DFT results

NbMo2S5Se [Cm] by r²SCAN+D3(BJ) => lattice constant a 12.29 Å, lattice constant b 3.258 Å, lattice constant c 9.694 Å, density 5.189 g/cm³, mean distance to the nearest neighbour 2.421 Å, β of the conventional cell 120.2 °
Ba5Ga5Sn intermetallic [P-6m2] by r²SCAN => lattice constant a 5.998 Å, lattice constant c 11.00 Å; vs expt.: a = 5.995, c = 10.86 Å (diffraction)